DFT results

[r2SCAN+rVV10] trigonal LiScTe2 [P-3m1, #164]: wavenumber of the lowest optical phonon at the Γ point = 98 cm^-1, highest Γ-point phonon frequency including LO–TO splitting = 338 cm^-1
[r2SCAN+rVV10] inverse perovskite Sr3GeO [Pnma, #62]: wavenumber of the lowest optical phonon at the Γ point = 34 cm^-1, highest Γ-point phonon frequency including LO–TO splitting = 371 cm^-1
[r2SCAN+rVV10] orthorhombic ordered Rb0.5Li0.5Cl [Cmcm, #63]: wavenumber of the lowest optical phonon at the Γ point = 31 cm^-1, highest Γ-point phonon frequency including LO–TO splitting = 425 cm^-1, average polar-mode frequency ⟨ω⟩ = 39 cm^-1
[r2SCAN+rVV10] rutile titanium(IV) oxide: wavenumber of the lowest optical phonon at the Γ point = 88 cm^-1, highest Γ-point phonon frequency including LO–TO splitting = 820 cm^-1
[r2SCAN+rVV10] ZnInPO4 [Pna21]: wavenumber of the lowest optical phonon at the Γ point = 36 cm^-1, highest Γ-point phonon frequency including LO–TO splitting = 1099 cm^-1, average polar-mode frequency ⟨ω⟩ = 58 cm^-1
[DFT (r2SCAN)] CoSi [P6/mmm]: wavenumber of the lowest optical phonon at the Γ point = -154 cm^-1, maximum phonon frequency ω_max at the Gamma point (no NAC) = 454 cm^-1; vs experimental value: CoSi (P213): highest zone-centre phonon = 420 cm⁻¹ (single crystal, infrared reflectivity)
[r2SCAN+rVV10] rhombohedral Rb2KAu3Sb2 [R-3m, #166]: wavenumber of the lowest optical phonon at the Γ point = 28 cm^-1, highest Γ-point phonon frequency including LO–TO splitting = 195 cm^-1
[r2SCAN+rVV10] orthorhombic Na2TiAs2 [Ibam, #72]: wavenumber of the lowest optical phonon at the Γ point = 59 cm^-1, highest Γ-point phonon frequency including LO–TO splitting = 398 cm^-1
[r2SCAN+D4] matlockite-type bismuth(III) oxybromide: wavenumber of the lowest optical phonon at the Γ point = 58 cm^-1, highest Γ-point phonon frequency including LO–TO splitting = 525 cm^-1, lowest principal static relative permittivity = 8.44
[r2SCAN+rVV10] monoclinic ordered Sr0.5Ca0.5I0.5Br1.5 [P21, #4]: wavenumber of the lowest optical phonon at the Γ point = 33 cm^-1, highest Γ-point phonon frequency including LO–TO splitting = 228 cm^-1, average polar-mode frequency ⟨ω⟩ = 70 cm^-1
[r2SCAN+rVV10] tetragonal TlScTe2 [I4/mcm, #140]: wavenumber of the lowest optical phonon at the Γ point = 22 cm^-1, highest Γ-point phonon frequency including LO–TO splitting = 278 cm^-1
[r2SCAN+rVV10] hexagonal KSbTe2 [P63/mmc, #194]: wavenumber of the lowest optical phonon at the Γ point = 27 cm^-1, highest Γ-point phonon frequency including LO–TO splitting = 170 cm^-1
[r2SCAN+rVV10] tetragonal dipotassium pentafluoroaluminate (K2AlF5) [P4/mmm, #123]: wavenumber of the lowest optical phonon at the Γ point = 103 cm^-1, highest Γ-point phonon frequency including LO–TO splitting = 706 cm^-1
[DFT (r2SCAN)] rock-salt zirconium monoarsenide: wavenumber of the lowest optical phonon at the Γ point = 227 cm^-1, maximum phonon frequency ω_max at the Gamma point (no NAC) = 227 cm^-1
[r2SCAN+rVV10] InBrF2 [C2/m]: wavenumber of the lowest optical phonon at the Γ point = 63 cm^-1, highest Γ-point phonon frequency including LO–TO splitting = 488 cm^-1
[r2SCAN+rVV10] rhombohedral Pb3S2I2 [R-3m, #166]: wavenumber of the lowest optical phonon at the Γ point = 30 cm^-1, highest Γ-point phonon frequency including LO–TO splitting = 230 cm^-1, average polar-mode frequency ⟨ω⟩ = 45 cm^-1
[r2SCAN+rVV10] orthorhombic Li2SiS3 [Cmc21, #36]: wavenumber of the lowest optical phonon at the Γ point = 92 cm^-1, highest Γ-point phonon frequency including LO–TO splitting = 640 cm^-1, average polar-mode frequency ⟨ω⟩ = 326 cm^-1
[r2SCAN+rVV10] monoclinic BaPbCl4 [P21/m, #11]: wavenumber of the lowest optical phonon at the Γ point = 23 cm^-1, highest Γ-point phonon frequency including LO–TO splitting = 228 cm^-1, average polar-mode frequency ⟨ω⟩ = 39 cm^-1
[r2SCAN+rVV10] trigonal lithium hexafluorostannate (Li2SnF6) [P-31m, #162]: wavenumber of the lowest optical phonon at the Γ point = 177 cm^-1, highest Γ-point phonon frequency including LO–TO splitting = 639 cm^-1
[r2SCAN+rVV10] tetragonal beryllium difluoride (BeF2) [P41212, #92]: wavenumber of the lowest optical phonon at the Γ point = 50 cm^-1, highest Γ-point phonon frequency including LO–TO splitting = 1007 cm^-1
[r2SCAN+rVV10] trigonal RbBe2F5 [P321, #150]: wavenumber of the lowest optical phonon at the Γ point = 26 cm^-1, highest Γ-point phonon frequency including LO–TO splitting = 1045 cm^-1
[r2SCAN+rVV10] hexagonal LiGeBr3 [P63, #173]: wavenumber of the lowest optical phonon at the Γ point = 53 cm^-1, highest Γ-point phonon frequency including LO–TO splitting = 303 cm^-1, average polar-mode frequency ⟨ω⟩ = 123 cm^-1
[r2SCAN+rVV10] sulvanite-type copper tantalum telluride: wavenumber of the lowest optical phonon at the Γ point = 64 cm^-1, highest phonon frequency = 228 cm^-1
[r2SCAN+rVV10] Cs2AgLaCl6 [Fm-3m]: wavenumber of the lowest optical phonon at the Γ point = -32 cm^-1, highest Γ-point phonon frequency including LO–TO splitting = 297 cm^-1
[r2SCAN+rVV10] triclinic TlTaBr5Cl3 [P1, #1]: wavenumber of the lowest optical phonon at the Γ point = 21 cm^-1, highest Γ-point phonon frequency including LO–TO splitting = 367 cm^-1
[r2SCAN+rVV10] Pb2ZnO2I2 [C2/m]: wavenumber of the lowest optical phonon at the Γ point = 52 cm^-1, highest Γ-point phonon frequency including LO–TO splitting = 579 cm^-1, lowest principal static relative permittivity = 11.63
[r2SCAN+rVV10] Na2LiAlF6 [R3]: wavenumber of the lowest optical phonon at the Γ point = 135 cm^-1, highest Γ-point phonon frequency including LO–TO splitting = 703 cm^-1
[r2SCAN+rVV10] BeAlF5 [P321]: wavenumber of the lowest optical phonon at the Γ point = 96 cm^-1, highest Γ-point phonon frequency including LO–TO splitting = 979 cm^-1
[r2SCAN+rVV10] trigonal BaPb2P2 [P-3m1, #164]: wavenumber of the lowest optical phonon at the Γ point = 43 cm^-1, highest Γ-point phonon frequency including LO–TO splitting = 280 cm^-1, average polar-mode frequency ⟨ω⟩ = 204 cm^-1
[r2SCAN+rVV10] Na2InAlS4 [I-4]: wavenumber of the lowest optical phonon at the Γ point = 93 cm^-1, highest Γ-point phonon frequency including LO–TO splitting = 492 cm^-1, average polar-mode frequency ⟨ω⟩ = 180 cm^-1
[r2SCAN+rVV10] orthorhombic lead monosulfide (PbS) [Pnma, #62]: wavenumber of the lowest optical phonon at the Γ point = 14 cm^-1, highest Γ-point phonon frequency including LO–TO splitting = 262 cm^-1, average polar-mode frequency ⟨ω⟩ = 105 cm^-1
[r2SCAN+rVV10] orthorhombic LS2 (Li2Si2O5) [Ccc2, #37]: wavenumber of the lowest optical phonon at the Γ point = 129 cm^-1, highest Γ-point phonon frequency including LO–TO splitting = 1269 cm^-1